Computed values

formula & space group & case & functional & remark & result & observed \\
\hline
plutonium dodecaboride (PuB$_{12}$) & Fm-3m, No. 225 & - & DFT (r2SCAN) & - & average volume per atom 8 A^3/atom & - \\
As$_{2}$Mn$_{2}$Pb & I4/mmm, No. 139 & - & DFT (r2SCAN) & - & highest magnetic moment on any atom 3.86 μ_B; spontaneous magnetization 0.00 T; spin polarization ratio at the Fermi energy (absolute value) 0.0 %; energy of the lowest non-ferromagnetic order relative to the ferromagnetic state -295.4 meV per magnetic atom & - \\
lithium tetraiodoindate (LiInI$_{4}$) & I-4, No. 82 & - & DFT (PBE) & - & enthalpy of formation -0.8 eV/atom & - \\
LiMnNaO$_{2}$ & Amm2, No. 38 & - & DFT (PBEsol) & - & theoretical density 3.22 g/cm3 & - \\
bismuth tellurochloride (BiTeCl) & P6$_{3}$mc, No. 186 & - & hybrid DFT (HSE06) & - & calculated minimum direct energy gap 1.87 eV & band gap = 0.77 eV (an absorption edge that doping may raise slightly, at 5 K, by infrared transmission, on thin flakes) \\
KCrF6 & R-3 & - & r²SCAN+U & - & calculated minimum direct energy gap 0.88 eV & - \\
LiTlPdF6 & P-31c & - & DFT (r2SCAN) & - & theoretical density 6.20 g/cm3; energy above the lowest-energy combination of other phases 42 meV per atom; E$_{coh}$ 3.50 eV/atom & - \\
Ag$_{3}$AsSe$_{3}$ & R3c, No. 161 & - & DFT (r2SCAN) & - & average volume per atom 24 A^3/atom & volume = 23.06 Å³/atom (diffraction) \\
MgO$_{5}$SiTi & C2/c, No. 15 & - & r²SCAN+U & - & net magnetization 0.0 μB per atom & - \\
Eu$_{2}$H$_{3}$I & P-3m1, No. 164 & - & r²SCAN+U, with Eu²⁺ and U = 5 eV & - & energy position of the first unoccupied 4f state from r²SCAN+U 8.4 eV; top of the occupied 4f states (r2SCAN+U) -1.9 eV & - \\
Ca$_{2}$GaLi & Fm-3m, No. 225 & - & DFT (r2SCAN) & - & average volume per atom 26 A^3/atom & - \\
CaHfO3 & R-3 & - & r²SCANh & - & net magnetization 0.0 μB per atom & - \\
RbBeP & Cmce & - & hybrid DFT (HSE06) & - & calculated minimum direct energy gap 1.79 eV & - \\
CdI2-type manganese iodide & - & - & r²SCAN+U+rVV10 & - & stabilisation energy of the lowest-energy order found (collinear or non-collinear) with respect to the candidate's own magnetic order 0.0 meV per magnetic atom; energy lowering due to spin noncollinearity with the structure frozen 0.0 meV per magnetic atom; E(lowest collinear) − E(noncollinear) 0.0 meV per magnetic atom; stabilisation energy of non-coplanar magnetic order with respect to the lowest-energy planar or collinear order 0.0 meV per magnetic atom; ΔE = E(FM) − E(lowest order, noncollinear included) 1 meV per magnetic atom; net magnetization μ₀M with unconstrained spin directions 0.00 T & - \\
brannerite-type thorium titanate & - & - & hybrid DFT (HSE06) & - & net magnetization 0.0 μB per atom & - \\
AlCu$_{2}$NiO$_{4}$ & P2/m, No. 10 & - & r²SCAN+U & - & theoretical density 5.59 g/cm3; D(E$_{F}$) 0.248 per eV per atom & - \\
AlKNi$_{2}$O$_{6}$ & C2/m, No. 12 & - & r²SCAN+rVV10 & - & enthalpy of formation -1.8 eV/atom & - \\
Ce$_{2}$MoSi$_{2}$Tc & P-4m2, No. 115 & - & DFT (PBE) & - & calculated E$_{g}$ 0.0 eV & - \\
B5H9 & I4mm & - & r²SCAN+D4 & - & net magnetization 0.0 μB per atom & - \\
Li3P7 & R3c & - & DFT (r2SCAN) & - & average volume per atom 22 A^3/atom & - \\
Fe$_{7}$Ni$_{2}$Y$_{3}$ & R-3m, No. 166 & - & DFT (r2SCAN) & - & average volume per atom 15 A^3/atom & - \\
K$_{2}$O$_{3}$Rh & Cmcm, No. 63 & - & DFT (r2SCAN) & the crystal is unstable & reaction energy for O$_{2}$ evolution -2.00 eV per molecule & - \\
Mn2GeO6 & P42/mnm & transition: Néel & r²SCAN+U fit to orders, mean field & - & Néel temperature in the mean-field approximation from a fit to the energies of magnetic configurations 74 K & - \\
InSbTe$_{2}$ & R-3m, No. 166 & - & r²SCAN+rVV10 & - & net magnetization 0.0 μB per atom & - \\
Cu$_{3}$O$_{5}$Sr$_{2}$ & Immm, No. 71 & - & DFT (r2SCAN) & - & enthalpy of formation -1.7 eV/atom & - \\
DyLuS$_{3}$ & R32, No. 155 & - & DFT (r2SCAN) & 4f moments left out & net magnetization 0.0 μB per atom & - \\
Ag$_{2}$O$_{6}$TcU & R-3, No. 148 & - & DFT (r2SCAN) & - & average volume per atom 13 A^3/atom & - \\
AgCuS$_{3}$Si & Cc, No. 9 & - & r²SCANh & - & average volume per atom 19 A^3/atom & - \\
FLuO$_{4}$Y$_{2}$ & C2/m, No. 12 & - & hybrid DFT (HSE06) & - & calculated minimum direct energy gap 5.05 eV; theoretical density 6.38 g/cm3 & - \\
orthorhombic MnO$_{3}$Pr & - & - & r²SCAN+U fit to orders, Monte Carlo & - & Curie temperature from energy mapping 424 K & Curie temperature = 80 K (perovskite, off-stoichiometric, about 23% of Mn as Mn4+) \\
iron(III) oxide (Fe$_{2}$O$_{3}$) & P2$_{1}$/m, No. 11 & transition: Néel & r²SCAN linear response & - & paramagnetic Curie temperature θ$_{p}$ from linear-response theory -1707 K & Fe2O3 (hematite, R-3c): Curie-Weiss temperature = -2940 K \\
HfMnO$_{3}$ & Cmcm, No. 63 & - & r²SCAN+U & - & theoretical density 8.65 g/cm3 & - \\